DFT results

compound, space group, case, theory, remark, result, observed
MnRh2Si, Fm-3m, -, r2SCAN meta-GGA, -, cell length a 5.953 Å; ρ 9.094 g/cc; nearest-neighbor distance averaged over all atoms 2.578 Å, -
Ni6Cu5Al, "Immm, No. 71", "uniaxial ε_[010] = +2%, ε_⊥ = 0", DFT (PBEsol), -, density of states N(E) averaged over approximately E_F ± 0.4 eV 1.130 states/eV per atom; energy difference ΔE with respect to the unstrained lattice 2.882 meV atom⁻¹; longitudinal stress in uniaxial tension (+) or compression (−) 4.346 GPa, -
Zr3Ti3Ir2, "R32, No. 155", -, r2SCAN+rVV10, -, E_f -0.50 eV atom⁻¹, -
SnS2 (tin disulfide), -, two-dimensional crystal, DFT-LDA, -, valence band maximum below the vacuum level 6.92 eV, -
CH7N7O4, Pc, -0.75% biaxial strain in the (001) plane, r2SCAN+D3(BJ), -, atomic volume 8.9 Å3/atom, "unstrained CH7N7O4 (Pc): volume = 9.59 Å³/atom (293 K, diffraction)"
TaMoCo3Cu, "R3m, No. 160", -, r2SCAN+rVV10, -, density of states N(E) averaged over approximately E_F ± 0.2 eV 0.909 states/eV per atom; spin polarization near E_F -6.67 %; largest single-site spin moment (m_max) 1.895 μB, -
α-Ti, P63/mmc, -, DFT-LDA, -, atomic volume 16.2 Å3/atom, volume = 17.64 Å³/atom (diffraction)
Ru8Si, "I4/mmm, No. 139", -, DFT-LDA, -, density of states N(E) averaged over approximately E_F ± 0.2 eV 0.933 states/eV per atom, -
RuO4 (ruthenium tetroxide), "C2/c, No. 15", -, r2SCAN+D3(BJ), -, cell length a 9.142 Å; lattice constant b 4.307 Å; cell parameter along the c axis 8.270 Å; ρ 3.767 g/cc; angle β between the conventional lattice vectors a and c 116.7 °, "density = 3.29 g/cm³ (monoclinic, relative density)"
La4Pb3, "R-3, No. 148", -, optB88-vdW, -, density of states N(E) averaged over approximately E_F ± 0.4 eV 0.835 states/eV per atom, -
SrMg4O5, "C2/m, No. 12", ε_biax = +4.5% in the (001) plane, HSE06 hybrid DFT, -, computed smallest direct gap 4.975 eV, -
LiLa2NbO6, R3, -, MACE-MPA-0 (machine-learned potential), without LO-TO splitting, top zone-centre optical mode 706 1/cm, -
Fe2PbSi, "P4/mmm, No. 123", -, MS-B86bl, -, computed band-gap energy 0.00 eV, -
Eu2CuH6, "P-3m1, No. 164", -, r2SCAN meta-GGA, -, magnetic moment per atom 1.48 μB per atom, -
Hf2WS2Se4, "Cm, No. 8", -, HSE06+D3(BJ), -, computed band-gap energy 0.00 eV, -
Mg5Ni3O8, "R-3m, No. 166", ↑↑↓, HSE06 hybrid DFT, -, largest single-site spin moment (m_max) 1.710 μB; magnetic energy difference E − E(FM start) 6.858 meV per Ni atom, -
Ag2CuAlSe4, "I-4, No. 82", -, PET-MAD-S 1.6 (machine-learned potential), -, atomic volume 23.8 Å3/atom, -
Cd3SSeTe, Imm2, -, Stillinger-Weber (force field), -, atomic volume 28.6 Å3/atom, -
AuCuIn2, "P3m1, No. 156", -, r2SCAN+rVV10, doubtful, average Fermi velocity 8.630 10⁵ m/s, -
RuNi2Pt2Pd, P4/mmm, -, r2SCAN meta-GGA, doubtful, atomic volume 13.5 Å3/atom, -
InAl2Ga2Sb5, Cm, Cm order, r2SCAN meta-GGA, -, effective mass of electrons 0.06 mₑ, -
AgSn, "R-3m, No. 166", -, DFT (PBEsol), -, atomic volume 21.1 Å3/atom, -
LaWO4, "I41/a, No. 88", -, PET-MAD-S 1.6 (machine-learned potential), -, bulk modulus B 135 GPa, -
Li8SnGeO8, "Amm2, No. 38", shear strain of +4.5% between the [010] and [001] directions, mBJ, -, effective mass of electrons 0.79 mₑ, -